{"compound": "fluorite ZrO2", "method": "r²SCANh", "remark": "without LO-TO splitting", "highest zone-center phonon [cm⁻¹]": 583, "measured": "ZrO2 (monoclinic, P21/c): highest zone-centre phonon = 757 cm⁻¹ (highest Raman-active mode, Raman spectroscopy)"}
{"compound": "cubic BAs", "space_group": "F-43m", "method": "SCAN", "remark": "without LO-TO splitting", "highest zone-center phonon [cm⁻¹]": 702, "measured": "highest zone-centre phonon = 697.7 cm⁻¹ (zinc blende, single crystal, Raman spectroscopy)"}
{"compound": "pyrochlore Y2Ti2O7", "space_group": "Fd-3m", "method": "HSE06+D3", "remark": "without LO-TO splitting", "highest zone-center phonon [cm⁻¹]": 822}
{"compound": "rock-salt NbC", "space_group": "Fm-3m", "method": "optB86b-vdW", "remark": "without LO-TO splitting", "highest zone-center phonon [cm⁻¹]": 530, "measured": "zone-centre TO phonon = 17 THz (zone-centre optical mode, TO and LO not distinguished)"}
{"compound": "spinel LiTi2O4", "method": "optB86b-vdW", "remark": "without LO-TO splitting", "highest zone-center phonon [cm⁻¹]": 626, "measured": "LiTi2O4 (Fd-3m): highest zone-centre phonon = 625.4 cm⁻¹ (film, 294 K, polarised Raman scattering)"}
{"compound": "Cr2 O3", "space_group": "R-3c, No. 167", "method": "optB86b-vdW", "remark": "without LO-TO splitting", "highest zone-center phonon [cm⁻¹]": 634}
{"compound": "Cd1 Cl2", "space_group": "R-3m, No. 166", "method": "revPBE", "remark": "it relaxed far from the starting structure; without LO-TO splitting", "highest zone-center phonon [cm⁻¹]": 199}
{"compound": "diamond cubic Si", "method": "MS2", "remark": "without LO-TO splitting", "highest zone-center phonon [cm⁻¹]": 536, "measured": "highest zone-centre phonon = 520 cm⁻¹ (diamond cubic, single crystal, micro-Raman)"}
{"compound": "zinc-blende GaP", "method": "PBEsol", "remark": "without LO-TO splitting", "highest zone-center phonon [cm⁻¹]": 357, "measured": "highest zone-centre phonon = 364.2 cm⁻¹ (far-infrared ellipsometry)"}
{"compound": "alpha-Li2IrO3", "space_group": "C2/m, No. 12", "method": "B3LYP", "remark": "without LO-TO splitting", "highest zone-center phonon [cm⁻¹]": 688, "measured": "highest zone-centre phonon = 640 cm⁻¹ (powder, micro-Raman)"}
{"compound": "layered LiCoO2", "method": "r²SCAN+rVV10", "remark": "without LO-TO splitting", "highest zone-center phonon [cm⁻¹]": 613, "measured": "highest zone-centre phonon = 595 cm⁻¹ (rhombohedral layered, Raman spectroscopy)"}
{"compound": "rock-salt RbF", "space_group": "Fm-3m", "method": "MS2", "remark": "without LO-TO splitting", "highest zone-center phonon [cm⁻¹]": 146, "measured": "highest zone-centre phonon = 156 cm⁻¹ (far-infrared reflection)"}
{"compound": "zinc-blende CdTe", "space_group": "F-43m, No. 216", "method": "r²SCAN+D3", "remark": "without LO-TO splitting", "highest zone-center phonon [cm⁻¹]": 140, "measured": "highest zone-centre phonon = 141 cm⁻¹ (Raman scattering)"}
{"compound": "delafossite LaCuO2", "space_group": "R-3m", "method": "vdW-DF3-opt2", "remark": "without LO-TO splitting", "highest zone-center phonon [cm⁻¹]": 635, "measured": "highest zone-centre phonon = 652 cm⁻¹ (3-layer polytype, powder, Raman)"}
{"compound": "scheelite-type PbMoO4", "method": "MS2", "remark": "without LO-TO splitting", "highest zone-center phonon [cm⁻¹]": 875, "measured": "highest zone-centre phonon = 876 cm⁻¹ (tetragonal wulfenite, powder, Raman spectroscopy)"}
{"compound": "Be", "space_group": "P6_3/mmc, No. 194", "method": "r²SCAN, harmonic", "remark": "without LO-TO splitting", "highest zone-center phonon [cm⁻¹]": 709}
{"compound": "Ta4AlC3 MAX phase", "method": "r²SCAN0", "remark": "without LO-TO splitting", "highest zone-center phonon [cm⁻¹]": 732, "measured": "highest zone-centre phonon = 685 cm⁻¹ (α, highest Raman-active mode, E1g, Raman spectroscopy)"}
{"compound": "stibnite Sb2S3", "method": "vdW-DF-cx", "remark": "without LO-TO splitting", "highest zone-center phonon [cm⁻¹]": 322}
{"compound": "chalcopyrite CuGaS2", "space_group": "I-42d", "method": "rVV10", "remark": "without LO-TO splitting", "highest zone-center phonon [cm⁻¹]": 334, "measured": "highest zone-centre phonon = 372 cm⁻¹ (chalcopyrite, Raman spectroscopy)"}
{"compound": "C", "space_group": "Fd-3m, No. 227", "method": "r²SCAN", "remark": "without LO-TO splitting", "highest zone-center phonon [cm⁻¹]": 1324, "measured": "highest zone-centre phonon = 1332 cm⁻¹ (diamond, single crystal, Raman)"}
{"compound": "calomel (HgCl)", "method": "r²SCAN+rVV10", "remark": "without LO-TO splitting", "highest zone-center phonon [cm⁻¹]": 266, "measured": "highest zone-centre phonon = 270 cm⁻¹ (A1g symmetric Hg-Cl stretch, Raman)"}
{"compound": "zinc-blende InSb", "method": "PET-OMat, harmonic, on a structure that the potential relaxed and DFT didn't", "remark": "without LO-TO splitting", "highest zone-center phonon [cm⁻¹]": 161, "measured": "highest zone-centre phonon = 180 cm⁻¹ (zinc blende, Raman spectroscopy)"}
{"compound": "spinel ZnCr2O4", "method": "r²SCAN+D3", "remark": "without LO-TO splitting", "highest zone-center phonon [cm⁻¹]": 695, "measured": "highest zone-centre phonon = 688 cm⁻¹ (cubic spinel, single crystal, 300 K, Raman scattering)"}
{"compound": "rock-salt SrSe", "space_group": "Fm-3m, No. 225", "method": "BLYP", "remark": "without LO-TO splitting", "highest zone-center phonon [cm⁻¹]": 117, "measured": "zone-centre TO phonon = 141 cm⁻¹"}
{"compound": "chalcopyrite CdSiP2", "method": "revPBE", "remark": "without LO-TO splitting", "highest zone-center phonon [cm⁻¹]": 451}
{"compound": "Cd1 O1", "space_group": "Fm-3m, No. 225", "method": "vdW-DF3-opt2", "remark": "without LO-TO splitting", "highest zone-center phonon [cm⁻¹]": 253, "measured": "highest zone-centre phonon = 262 cm⁻¹ (rocksalt, infrared measurements)"}
{"compound": "2H-SnS2", "space_group": "P-3m1", "method": "r²SCAN+rVV10", "remark": "without LO-TO splitting", "highest zone-center phonon [cm⁻¹]": 344, "measured": "highest zone-centre phonon = 339 cm⁻¹ (single crystal, room-temperature far-infrared reflectivity)"}
{"compound": "tetragonal Na3SbS4", "method": "MS2", "remark": "without LO-TO splitting", "highest zone-center phonon [cm⁻¹]": 392}
{"compound": "Ge1 Li2 O3", "space_group": "Cmc2_1, No. 36", "method": "r²SCANh", "remark": "without LO-TO splitting", "highest zone-center phonon [cm⁻¹]": 825}
{"compound": "kalininite (ZnCr2S4)", "method": "B3LYP", "remark": "without LO-TO splitting", "highest zone-center phonon [cm⁻¹]": 375}
{"compound": "chalcopyrite CuInS2", "method": "PET-OMAD, harmonic, on a structure that the potential relaxed and DFT didn't", "remark": "without LO-TO splitting", "highest zone-center phonon [cm⁻¹]": 314, "measured": "highest zone-centre phonon = 328 cm⁻¹ (infrared spectroscopy)"}
{"compound": "cubic CoO", "space_group": "Fm-3m, No. 225", "method": "PET-OMat, harmonic, on a structure that the potential relaxed and DFT didn't", "remark": "without LO-TO splitting", "highest zone-center phonon [cm⁻¹]": 281, "measured": "highest zone-centre phonon = 335.2 cm⁻¹ (295 K, infrared reflectivity)"}